Computed values

MACE-MPA-0 (machine-learned potential) run on Ba3In2Bi2Sb2 [Cm] finished: cell volume per atom = 38.1 Å^3/atom
r2SCAN+D3(BJ) run on Ir4CuAl5 [P4/mmm], (110)-oriented surface, 8.4 Å thick film finished: surface energy = 2.37 J/m2
r2SCAN run on Nb4Ru [R-3m] finished: E_form = -0.21 eV atom⁻¹
r2SCAN run on Ca3Au9Sn2 [C2/m], Zr substituting for Ca (18-fold site), 1 in 6 finished: density of states within about 0.4 eV of the Fermi energy = 0.392 states/eV per atom
rSCAN run on Pb6Se5Te [P-3m1], (10-10) surface, 11.3 Å film finished: electron affinity = 4.10 eV
LDA run on Ta3V4Sn [P4/mmm], neutral vanadium-on-Ta antisite (site 1 of 3), supercell size: 32 atoms, reference: pure elements (remark: doubtful: it includes the strain energy of another functional's geometry) finished: defect formation enthalpy ΔHf = 0.35 eV
HISS run on LaNiRuGe2 [I-4m2], (100)-oriented surface, 8.1 Å thick film (remark: doubtful: the cells may differ in a second way, such as a distortion that only some of them made, so their differences needn't come from the stated change) finished: density of states within about 0.2 eV of the Fermi energy = 0.247 states/eV per atom
LDA run on Rb2CaZn2Se4 [C2/m] (remark: doubtful) finished: harmonic average of the effective mass of holes over crystal directions = 0.761 m0
HSE06 run on α-YC2, (001)-oriented surface, 15.4 Å thick film finished: WF = 4.11 eV
SCAN0 run on Ca3SbBr3 [Pm-3m], Si substituting for Sb, 1 in 4 finished: computed width of the largest electronic gap close to EF = 2.473 eV, computed HOMO-LUMO gap = 0.000 eV
r2SCAN run on chalcopyrite ZnGeAs2 [I-42d], Si substitutional on Ge (SiGe), 1-in-10 replacement finished: lattice parameter along the a axis = 5.665 angstrom, length of lattice vector c = 11.17 angstrom, avg. dopant–NN distance (4 neighbors) = 2.373 angstrom, relative change in mean atomic volume = -0.484 %
HSE06 run on Mg4Au3Cu [R-3m], (11-20)-oriented surface, 4.6 Å thick film (remark: doubtful: it includes the strain energy of another functional's geometry) finished: surface energy = 0.89 J/m2
r2SCAN run on ZrBi [P4/nmm] finished: lattice parameter along the a axis = 4.002 angstrom, length of lattice vector c = 6.461 angstrom, crystal density = 9.636 g/cm3, mean nearest-neighbour distance = 3.018 angstrom, closest atom–atom distance = 3.018 angstrom
r2SCAN+SOC run on Y2VIr3 [R-3m], neutral Y-on-Ir antisite, 24-atom cell finished: density of states within about 0.4 eV of the Fermi energy = 0.599 states/eV per atom
LDA run on PtAu3In2 [C2/m], (100)-oriented surface, 12.7 Å thick film (remark: doubtful: it includes the strain energy of another functional's geometry) finished: surface energy = 1.35 J/m2
PBEsol run on InGaSb2 [Pmc21], (110) surface, 11.6 Å film finished: computed Eg (direct) = 0.617 eV [experiment: bulk Ga0.5In0.5Sb (alloy, F-43m): band gap 0.34 eV]
PBEsol run on IrPt3Ge4 [Pm] finished: density of states within about 0.4 eV of the Fermi energy = 0.264 states/eV per atom
r2SCAN+rVV10 run on SrCo2Sb2 [I4/mmm], (101) surface, 4.0 Å film (remark: doubtful) finished: net magnetic moment μ = 0.80 Bohr magnetons per atom
PBEsol run on CaLa2P, (11-20) film, about 8 Å thick (on the ordered crystal's own axes) finished: lattice parameter along the a axis = 6.951 angstrom, lattice parameter b = 10.37 angstrom, mean nearest-neighbour distance = 3.012 angstrom, distance between the outermost atomic planes = 6.099 angstrom
r2SCAN run on Pd4Au3In2 [C2/m] finished: density of states within about 0.4 eV of the Fermi energy = 0.321 states/eV per atom
r2SCAN+rVV10 run on InAl2N2P [Cm], neutral N vacancy defect (VN) (site 3 of 4), 36-atom simulation cell finished: computed width of the largest electronic gap close to EF = 0.676 eV, computed HOMO-LUMO gap = 0.000 eV
r2SCAN run on Mn3WO6 [R3] finished: highest spin moment of any atom = 4.266 Bohr magnetons [experiment: ordered moment 4.2 μB (Ni3TeO6-type, for Mn, 5 K, neutron powder diffraction)]
BEEF-vdW run on In3Te [R-3m], neutral H in an interstitial position (H_i), supercell size: 28 atoms, reference: pure elements (remark: doubtful: it includes the strain energy of another functional's geometry) finished: defect formation enthalpy ΔHf = 1.10 eV
r2SCAN+rVV10 run on WMo3Se6Te2 [Pm], neutral W-on-Te antisite (next to 2 Mo and 1 W), 24-atom cell, from the pure elements finished: defect formation enthalpy ΔHf = 5.20 eV
HSE06 run on Pt3AgCu8 [C2/m], (001)-oriented surface, 19.2 Å thick film finished: density of states within about 0.2 eV of the Fermi energy = 0.217 states/eV per atom
HSE06 run on Hf6MnAsP [P-6] finished: computed band gap = 0.00 eV
PBEsol run on Nb5SiAs2 [I4/mcm], (100)-oriented surface, 10.0 Å thick film finished: density of states within about 0.2 eV of the Fermi energy = 0.676 states/eV per atom
rev-vdW-DF2 run on InSbSe [Pm] finished: conduction-band effective mass = 0.49 m0
HSE06 run on PbHfO3 [R-3], (11-20)-oriented surface, 8.5 Å thick film finished: electron affinity = 2.35 eV
rev-vdW-DF2 run on SrIr2O6 [P-31m] (remark: doubtful: it includes the strain energy of another functional's geometry) finished: E_form = -1.41 eV atom⁻¹
EAM (force field) run on WPtNi2 [I-4m2] finished: cell volume per atom = 13.1 Å^3/atom
HSE06 run on Cu2SiO3 [Cmc21] finished: computed width of the largest electronic gap close to EF = 2.969 eV, computed HOMO-LUMO gap = 2.969 eV